Crystal  Space group  Functional  Cell volume per atom [A^3/atom]  measured
CdZn₅Se₆  P3m1, #156  SevenNet-0 (machine-learned potential)  24.7  -
δ-WN  P6̄m2, #187  DFT-LDA  9.9  volume 10.23 Å³/atom (diffraction)